DFT results

At the PBEsol+DMFT level, cubic TiCo4Ir (space group F-43m, no. 216) shows a largest long-lived d-shell local moment in the paramagnetic state of 0.650 Bohr magnetons, a largest equal-time local magnetic moment of any d shell of 1.604 Bohr magnetons and a m*/m_band of 1.869. According to r²SCAN+rVV10, orthorhombic CrFCl2 (space group Immm, no. 71) has a net magnetization of 0.75 μB per atom. According to r²SCAN, Mg2CdZn4O7 (space group R3m) (-3% uniaxial strain along [0001]) has a mean ε_trans of 0.924 %. At the SCAN level, tetragonal Mg4CuGa (space group I422, no. 97) (2 GPa) shows a N(E) within ~0.2 eV of E_F of 0.340 states/eV per atom. At the TASK level, tetragonal RhPdAs (space group P4/nmm, no. 129) shows a theoretical electronic band gap of 0.00 eV. At the HSE06 level, a sheet of PuBr3 (remark: doubtful) shows an electron affinity of 3.96 eV. According to PBEsol, monoclinic GeGaF5 (space group C2/c, no. 15) has an E_f of -2.37 eV per atom. At the PBEsol+SOC level, cubic Pd3Se4 (space group Fd-3m, no. 227) shows a N(E) within ~0.4 eV of E_F of 0.531 states/eV per atom. According to PBEsol, monoclinic PtCu2Al4 (space group C2/m, no. 12) has a volume of 14.0 Å³/atom. According to TASK, rhombohedral HfTi2Cr2N5 (space group R3m, no. 160) (biaxially strained by -3.6% in the (10-10) plane) has a theoretical electronic band gap of 0.00 eV. At the PBEsol level, trigonal Ni5CuIn9 (space group P31m, no. 157) shows a bulk elastic modulus of 107 GPa. According to r²SCAN0, orthorhombic BaCaSnO4 (space group Cmc21, no. 36) has a theoretical electronic band gap of 5.39 eV. According to PBEsol, rhombohedral MgNiSn2O6 (space group R3, no. 146) (FM state) has a net magnetization of 0.20 μB per atom. At the PET-OMat-S (machine-learned potential) level, γ-Nb4N3 (uniaxially strained by +1.5% along [110]) shows a strain energy E_s of 2.433 meV per atom and a tension-positive uniaxial stress of 4.084 GPa. At the rev-vdW-DF2 level, monoclinic Mo2NbTe6 (space group C2/m, no. 12) shows a volume of 26.0 Å³/atom. At the PBE0@PBE level, beta-beryllium oxide ((001) plane strained biaxially by +1%, remaining dimensions unchanged) shows a theoretical electronic band gap of 9.61 eV. When unstrained BeO (wurtzite, P63mc) is measured, the band gap is 10.6 eV. According to LDA, tetragonal HfMgTi2Sb2 (space group I4mm, no. 107) (in the unit cell of HfMgTi2Bi2) (remark: doubtful: the average over energy may be far from the value at the Fermi level itself, and can even change the other way) has a N(E) within ~0.2 eV of E_F of 0.898 states/eV per atom. At the r²SCAN level, monoclinic BaPbSc4O8 (space group Pm, no. 6) shows an electron effective mass of 1.75 m₀. At the HSE06 level, Be2NiPdO6 (space group R3) shows a volume of 9.3 Å³/atom. According to r²SCAN, BaZrPbO5 (space group C2/c) (+1% biaxial strain in the (100) plane) has a volume of 17.0 Å³/atom. According to r²SCAN+SOC, orthorhombic Nb5Pb (space group Cmmm, no. 65) (biaxially strained by +0.5% in the (010) plane) has a N(E) within ~0.2 eV of E_F of 0.789 states/eV per atom. According to SG4, tetragonal Sc5Cu4Al (space group P4/mmm, no. 123) has an E_f of -0.29 eV per atom. At the r²SCAN+rVV10 level, cubic CsCrO2 (space group Fd-3m, no. 227) shows a net magnetization of 0.75 μB per atom. At the r²SCAN level, tetragonal La2Ni3MnSn4 (space group P-4m2, no. 115) (remark: not the ground state) shows an E_f of -0.55 eV per atom.